formula, symmetry, system, method, total magnetic moment per atom [Bohr magnetons per atom], measured
CrVO₄-III, -, under uniaxial strain of -1% in the [001] direction, HSE06, 0.50, -
hexagonal MnS, "P6₃/mmc, #194", P = 2 GPa, rSCAN, 1.16, -
tetragonal PbVO₃, -, "+1.6% (110) biaxial strain, out-of-plane dimension fixed", r2SCAN, 0.20, -
orthorhombic Ca₅Ni₁₄B₁₀, "Fmmm, #69", -, PBE, 0.00, -
orthorhombic CrNbSe₄, "Cmmm, #65", -, LDA, 0.43, -
orthorhombic MnHfO₂Br₂, "Pmm2, #25", "+3.6% [010] uniaxial strain, lateral dimensions fixed", vdW-DF-C09, 0.00, -
hexagonal LaFeGe, "P6̄2m, #189", -, PBEsol, 0.80, -
VTaO4, Cmmm, -1% biaxial strain in the (100) plane, PBE, 0.33, -
tetragonal TiGaAl₂Sb₄, "P4̄m2, #115", -, r2SCAN, 0.12, -
orthorhombic MgNi₄O₆, "Cmcm, #63", -, PBE+U, 0.55, -
cubic W₃Mn, "Pm3̄n, #223", constrained to the W₃Re lattice, PBE, 0.26, -
cubic MnAl, "Pm3̄m, #221", -, MS2, 0.96, -
rhombohedral PdFe, "R3̄m, #166", constrained to the NiFe lattice, PBEsol, 1.42, "unstrained PdFe (disordered fcc, Fm-3m): saturation moment per atom = 1.5 μB (298 K, atomically disordered)"
FeCoPdNi, Pmmm, -1.5% biaxial strain in the (100) plane, PBE, 1.38, "unstrained Fe0.25Co0.25Ni0.25Pd0.25 (alloy, Fm-3m): saturation moment per atom = 1.458 μB (50 K, isothermal magnetization curve)"
trigonal WVSSe₃, "P3m1, #156", -, LDA, 0.09, -
L11 NiCu, "R3̄m, #166", -, PBEsol, 0.00, -
monoclinic VPt₂Te₆, "C2/m, #12", -, r2SCAN+rVV10, 0.23, -
monoclinic Na₃LiV₂O₆, "C2/c, #15", -, r2SCAN, 0.17, -
hexagonal LuFe₂Ga₂Al, "P6/mmm, #191", -, PBE, 0.51, -
trigonal Co₅Pd, "P3̄m1, #164", "-2.4% [11̄00] uniaxial strain, lateral dimensions fixed", PBEsol, 1.39, -
cubic Ni₂WSb, "Fm3̄m, #225", -, PBE, 0.25, -
NaMnOF3, P21, -, PBE+U, 0.50, -
BaCuF4, Cmc21, -1.5% biaxial strain in the (001) plane, PBE, 0.17, -
orthorhombic BaSrVO₄, "Pna2₁, #33", -, r2SCAN, 0.14, -